Computed values

Formula; Space group; System; observed; Functional; Remark; Formation energy [eV/atom]
Bi8Se3Te; P3m1; -; -; DFT (LDA); -; -0.15
AgNbS3; R3c; -; -; MACE-MPA-0+D3(BJ) (machine-learned potential); -; -0.56
Hf2Zr2TiN5; I4mm; -; -; DFT-PBE; doubtful: it includes the strain energy of another functional's geometry; -1.82
Ge2Si5; Imma; -; -; DFT-PBE; -; 0.01
MgCuO2; Amm2; -; -; DFT (LDA); doubtful: it includes the strain energy of another functional's geometry; -1.73
CuInSe2; -; 2D slab; -; DFT-PBEsol; doubtful: it includes the strain energy of another functional's geometry; -0.21
Ge3SnTi2O9; P4/mmm; -; -; optB88-vdW; doubtful: it includes the strain energy of another functional's geometry; -1.93
Zn3In2S6; P3m1; -; -; DFT-r2SCAN; doubtful: it includes the strain energy of another functional's geometry; -0.83
Sc2Ge2Te5; P-3m1; -; -; PBE+D2; doubtful: it includes the strain energy of another functional's geometry; -0.66
Zr2TiMoSi8; P2; -; -; DFT-PBE; doubtful: it includes the strain energy of another functional's geometry; -0.50
CdCl2; Pbcn; -; CdCl2 (R-3m): formation enthalpy = -391 kJ/mol (298 K, thermochemical tables); DFT-PBEsol; -; -1.12
Tm3Fe4Si4; Immm; -; -; DFT-PBE; -; -0.58